Calculated properties

HSE06 hybrid DFT gives MoW3O12 [I4mm, #107] ([100] axis strained uniaxially by +1.2%) a calculated direct band gap of 1.444 eV, a median optical excitation energy of 6.369 eV, a strain energy per atom of 3.042 meV atom⁻¹ and a σ (uniaxial, tension positive) of 6.087 GPa.
GW (G₀W₀@PBE) gives MoW3Se6Te2 [Pmm2, #25] a calculated direct band gap of 1.288 eV.
B3LYP predicts that Au2MgF12 [P-4m2, #115] (P = 2 GPa) has a calculated direct band gap of 3.491 eV.
HSE06 hybrid DFT gives Mg3Zn3S5Se [P1] (-2.4% uniaxial strain along [100]) a calculated direct band gap of 3.645 eV, a strain energy per atom of 2.784 meV atom⁻¹ and a σ (uniaxial, tension positive) of -1.609 GPa.
HSE06 hybrid DFT gives AlGaFe [I4mm, #107] (P = 6 GPa) a calculated direct band gap of 1.538 eV.
GGA-PBEsol predicts that Ca3Al3Ge2NbO14 [P321, #150] (cell parameters taken from Ca3Al3Si2NbO14) has a calculated direct band gap of 3.860 eV.
AM05 predicts that cubic double perovskite TaBiBa2O6 has a calculated direct band gap of 2.533 eV. In experiments on TaBiBa2O6 (R-3), the band gap is 3.2 eV (film, 40 nm, optical absorption).
HSE06 hybrid DFT predicts that ScGe2BiS5 [R3m] has a calculated direct band gap of 0.634 eV.